Calculations on V substituting for Zr in CeZrNi4 (F-43m) (1 in 4) with PBEsol yield a N(E) within ~0.4 eV of EF of 1.335 states/eV per atom, an electron spin polarization in an energy window around EF of 10.29 %, a total magnetization of the cell of 4.266 μB and a largest local magnetic moment (spin contribution) of 2.221 μB.

With LDA, we obtain for a neutral silver vacancy in cubic Ag₂O (supercell size: 48 atoms, chemical potential limit: O-rich) a formation energy of 0.3 eV.

Calculations on a freestanding sheet of trigonal Zn₃SiSe (P3m1) (1 ML) with LDA yield a N(E) within ~0.2 eV of EF of 0.219 states/eV per atom.

Calculations on cubic CoBe (Pm3̄m) with PBEsol yield a cell volume per atom of 8 Å^3/atom. In the lab, it shows a volume of 8.85 Å³/atom (diffraction).

With HSE06, we obtain for a freestanding sheet of hexagonal BP (P6₃/mmc) (1 ML) a theoretical bandgap of 1.4 eV. When bulk BP (F-43m) is measured, the band gap is 2.0 eV (300 K).

Calculations on beryllium at the phosphorus position in a sheet of MnPTe₃ (on 1 of 6 sublattice sites) with r2SCAN yield a N(E) within ~0.4 eV of EF of 0.380 states/eV per atom, an electron spin polarization in an energy window around EF of 62.29 %, a total magnetization of the cell of 25.08 μB and a largest local magnetic moment (spin contribution) of 4.064 μB.

Calculations on the monoclinic ordered NiGe₀.₅Si₀.₅(010) surface (P2₁/m) (5.1 Å thin film) with PBE yield a mean NN distance of 2.280 Å, a geometric slab thickness excluding atomic radii of 3.439 Å and a shortest nearest-neighbor distance of 2.250 Å.

With rev-vdW-DF2, we obtain for a freestanding sheet of 1T-CrTe₂ (N = 2 layers) a N(E) within ~0.2 eV of EF of 0.621 states/eV per atom, an electron spin polarization in an energy window around EF of 49.24 % and a largest local magnetic moment (spin contribution) of 2.670 μB.

With PBE, we obtain for monoclinic ordered RuGe₀.₅Si₀.₅ (P2₁) a theoretical bandgap of 0.1 eV. When RuGe0.5Si0.5 (alloy, P213) is measured, the band gap is 0.2 eV (electrical transport).

Calculations on the zinc-blende GaP(110) surface (3.8 Å thin film) with PBE+D3 (remark: doubtful: it includes the strain energy of another functional's geometry) yield a specific surface energy of 0.8 J/m^2. When the (110) surface of GaP (F-43m) is measured, the surface energy is 1.5 J/m² (single crystal, (110) face, indentation bend fracture).

Calculations on gold at the osmium position in tetragonal Os₂ThSi₂ (I4/mmm) (on 1 of 10 sublattice sites) with r2SCAN yield a N(E) within ~0.4 eV of EF of 0.388 states/eV per atom.

With AM05, we obtain for barium at the strontium position in rock-salt SrTe (on 1 of 16 sublattice sites) a theoretical max. energy gap near EF of 1.716 eV and a theoretical HOMO-LUMO gap of 1.716 eV. Experimentally, undoped SrTe (Fm-3m) has a smallest direct gap of 3.6 eV (optical spectroscopy).

Calculations on a neutral Ge-on-Te antisite in GeTe (Cm) (under -1.6% of biaxial strain in the (10-10) plane, 32-atom cell, Ge-rich) with PBEsol yield a formation energy of 1.1 eV.

With PBEsol, we obtain for the alpha-ThSi2-type LaSi₂(100) surface (4.3 Å thin film) (remark: doubtful) a N(E) within ~0.2 eV of EF of 0.317 states/eV per atom.

Calculations on monoclinic Ga₃In₂AlP₆ (Cm) with PET-MAD-S 1.6 (machine-learned potential) yield a bulk modulus of 73 GPa.

Calculations on a (101̄0) slab of CuScSi (thickness ≈ 11 Å, indices referred to the ordered cell) with r²SCAN+D3(BJ) yield a work function of 3.1 eV.